{"formula": "Ga4Se3S", "sg": "P3m1", "case": "Hg substituting for Ga (site 2 of 4), 1 in 16", "xc": "DFT (LDA)", "remark": "doubtful: the moment doesn't fit the electron count, so bands are partly filled on this k-mesh", "calculated widest gap near the Fermi level [eV]": 0.470, "calculated gap between filled and empty levels [eV]": 0.000}
{"formula": "ScGaAl2O6", "sg": "R3, rhombohedral", "case": "neutral vacant oxygen site (VO) (site 2 of 2), 40-atom cell", "xc": "DFT-PBEsol", "calculated widest gap near the Fermi level [eV]": 3.033, "calculated gap between filled and empty levels [eV]": 3.033}
{"formula": "SnSi7C8", "sg": "Pm, monoclinic", "xc": "HSE06@PBE", "calculated widest gap near the Fermi level [eV]": 2.479, "calculated gap between filled and empty levels [eV]": 2.479}
{"formula": "S (elemental sulfur)", "sg": "P3121, trigonal", "case": "substitutional selenium dopant (SeS), 1 in 27", "expt.": "undoped S (Fddd): band gap 2.65 eV (direct)", "xc": "HSE06@PBE", "calculated widest gap near the Fermi level [eV]": 3.481, "calculated gap between filled and empty levels [eV]": 3.481}
{"formula": "Cd3S2Se", "sg": "Cm, monoclinic", "case": "tellurium at the selenium position (TeSe) (site 1 of 2), 1 in 6", "xc": "PBEsol0", "calculated widest gap near the Fermi level [eV]": 2.517, "calculated gap between filled and empty levels [eV]": 2.517}
{"formula": "WMoS3Se", "sg": "P3m1, trigonal", "case": "chromium at the molybdenum position (CrMo), 1 in 4", "xc": "rVV10", "remark": "doubtful", "calculated widest gap near the Fermi level [eV]": 0.368, "calculated gap between filled and empty levels [eV]": 0.368}
{"formula": "MgZnO2", "sg": "R-3m, rhombohedral", "case": "neutral vacant magnesium site (VMg), 28-atom cell", "expt.": "Mg0.5Zn0.5O (alloy): band gap 4.5 eV (film, metastable solid solution)", "xc": "hybrid DFT (HSE06)", "calculated widest gap near the Fermi level [eV]": 3.932, "calculated gap between filled and empty levels [eV]": 0.000, "net spin moment of the cell [μB]": 2, "largest spin moment on one atom [μB]": 0.196}
{"formula": "MgCdIn4O8", "sg": "F-43m, cubic", "case": "neutral antisite magnesium on the indium sublattice (MgIn), 28-atom cell", "xc": "RPBE", "calculated widest gap near the Fermi level [eV]": 1.650, "calculated gap between filled and empty levels [eV]": 0.000}
{"formula": "AgHgAsS3", "sg": "Cc", "case": "P substituting for S (next to 2 Ag, 1 As and 1 Hg), 16.7% P", "expt.": "undoped AgHgAsS3 (Cc): band gap 1.9 eV (powder)", "xc": "r²SCAN+D4", "calculated widest gap near the Fermi level [eV]": 0.814, "calculated gap between filled and empty levels [eV]": 0.000}
{"formula": "InGa3P4", "sg": "R3m, rhombohedral", "case": "sulfur at the phosphorus position (SP) (site 2 of 4), 1 in 16", "xc": "DFT-PBE", "calculated widest gap near the Fermi level [eV]": 0.537, "calculated gap between filled and empty levels [eV]": 0.000}
{"formula": "InGa2AlSb4", "sg": "Pmm2", "case": "under -1.6% of biaxial strain in the (001) plane ({001} on the underlying tetragonal axes)", "xc": "DFT-PBE", "calculated widest gap near the Fermi level [eV]": 0.247, "calculated gap between filled and empty levels [eV]": 0.247}
{"formula": "Cs2NaAlCl6", "sg": "Fm-3m, cubic", "case": "copper at the sodium position (CuNa), 1 in 4", "xc": "hybrid DFT (HSE06)", "calculated widest gap near the Fermi level [eV]": 4.904, "calculated gap between filled and empty levels [eV]": 4.904}